Calculated properties

trigonal Ca2SnTe3(11-20) [P-3m1], 11.1 Å thick film / HISS / electron affinity: 3.12 eV
orthorhombic TiSe5 [Cmcm], substitutional bismuth on the selenium site (3-fold site), 10% Bi doping / HSE06+D3(BJ) / calculated gap between filled and empty levels: 0.000 eV
cubic MgPtTe [F-43m], neutral magnesium-on-platinum antisite defect, 24-atom supercell / LAK / density of states within about 0.4 eV of the Fermi level: 0.268 states/eV per atom
orthorhombic Nb4Cu3 [Cmmm], substitutional hafnium on the niobium site (15-fold site), 1 of 16 replaced / HSE06 / density of states within about 0.4 eV of the Fermi level: 0.691 states/eV per atom
cubic MgHf3N4 [Pm-3m], neutral magnesium vacancy, 32-atom supercell / r2SCAN / mean outward shift of the defect site's first shell of neighbours: 0.093 Å / largest shift of a host atom: 0.093 Å
orthorhombic BaHgSe2 [Pmc2_1] / GAM / calculated widest gap near the Fermi level: 1.031 eV / calculated gap between filled and empty levels: 1.031 eV; vs expt.: band gap = 1.56 eV (optical diffuse reflectance spectroscopy)
cubic ZrZn3 [Pm-3m], substitutional scandium on the zirconium site, 1 of 8 replaced / MACE-MPA-0 (machine-learned potential) / substitution energy: 0.09 eV
B8 AlP, substitutional iridium on the aluminum site, 6.25% Ir doping / r²SCAN+SOC / density of states within about 0.4 eV of the Fermi level: 0.112 states/eV per atom
LuYO4, (010) film, about 7 Å thick (on the ordered crystal's own axes), with Sc for the outermost Lu / HSE12 / calculated smallest direct gap: 4.580 eV
Mg2Cd2STe3 [P1], Bi substituting for Te (next to 3 Cd and 1 Mg), 1 in 12 / PBEsol (remark: doubtful) / net spin moment of the cell: 0.498 μB / largest spin moment on one atom: 0.118 μB
tetragonal Ti4Ta2CoNi [P4/mmm] / mBEEF / density of states within about 0.4 eV of the Fermi level: 0.981 states/eV per atom
rhombohedral PdNi7(11-20) [R-3m], 3.8 Å thick film / PET-OMat-S (machine-learned potential) / surface energy: 2.14 J/m2
Zr4CSb2As, (11-20) surface slab, slab thickness of about 7 Å / HSE06 / calculated band gap: 0.00 eV
triclinic Ca4Cu [P-1], neutral boron interstitial, 30-atom supercell, Cu-rich conditions / r2SCAN / defect formation energy: 0.77 eV
tetragonal ZrTa2Ir9 [P4/mmm] / r2SCAN / density of states within about 0.4 eV of the Fermi level: 0.438 states/eV per atom
orthorhombic YScO3 [Imma], substitutional barium on the yttrium site, 25% Ba doping / r²SCAN+SOC / net spin moment of the cell: 0.991 μB / largest spin moment on one atom: 0.550 μB / largest orbital moment on one atom, in size: 0.001 μB
CdZn5Se3Te3 [Cm], P substituting for Se (site 2 of 3), 1 in 9 / HSE06 / calculated widest gap near the Fermi level: 1.840 eV / calculated gap between filled and empty levels: 0.000 eV
tetragonal Zr3Fe2Rh [P4/mmm], neutral zirconium vacancy (next to 8 Fe and 6 Zr), 24-atom simulation cell, with respect to the elemental phases / HSE06 (remark: doubtful: it includes the strain energy of another functional's geometry) / defect formation energy: 1.62 eV
La3Ir3Ga2 [Cmcm], (010) surface, 11.8 Å film / r2SCAN / work function: 2.89 eV
tetragonal Pd9GaSn2 [P4/mmm] / HISS / density of states within about 0.4 eV of the Fermi level: 0.391 states/eV per atom / shear modulus (Hill average): 55.34 GPa / Young's modulus (Hill average): 149.7 GPa / elastic constant C11: 218.6 GPa / elastic constant C12: 146.1 GPa / elastic constant C13: 142.8 GPa
tetragonal KMoPO5Cl(100) [P4/nmm], 6.4 Å thick film / r²SCAN+SOC / calculated band gap: 1.68 eV
monoclinic Pd8SbSe2(100) [C2/m], 13.9 Å thick film / PBEsol / work function: 4.77 eV
Cr5Al [P4/mmm], (101) surface, 5.5 Å film / PBEsol (remark: doubtful) / surface energy: 3.21 J/m2
trigonal Sn4GeS4Se6 [P3m1] / HSE06+D3(BJ) / calculated widest gap near the Fermi level: 0.696 eV / calculated gap between filled and empty levels: 0.696 eV
monoclinic Ta2ZnBr5Cl [Cm] / LDA (remark: doubtful: it includes the strain energy of another functional's geometry) / energy of mixing from Ta2ZnBr6 and Ta2ZnCl6 in the C2/m structure: 15.12 meV/atom
AsP3, atomically thin sheet / PBEsol+D3(BJ) (remark: doubtful) / ionization energy: 5.80 eV
RbAg2Cl3, (010) surface slab, thickness t ≈ 8 Å (ordered-cell indices) / PBEsol / electron affinity: 3.48 eV
monoclinic Au3InGaSb [P2_1/m] / HSE06 / calculated band gap: 0.00 eV
Ag2In, (101) surface slab, parent-cubic {610} orientation, thickness of about 8 Å, with replacement of the outermost indium by gold / WC / density of states within about 0.2 eV of the Fermi level: 0.312 states/eV per atom
trigonal Ge3Si7C2 [P3m1], neutral interstitial carbon, 36-atom simulation cell, with respect to the elemental phases / r²SCAN+D3(BJ) (remark: doubtful: the cells may differ in a second way, such as a distortion that only some of them made, so their differences needn't come from the stated change) / defect formation energy: 1.32 eV
LaAsS [Pnma], neutral As-on-S antisite, 48-atom cell, from the pure elements / r²SCAN+rVV10 / defect formation energy: 3.17 eV
monoclinic Ni2Ge3O8(110) [C2/m], 14.6 Å thick film / PBEsol / ionization energy: 6.04 eV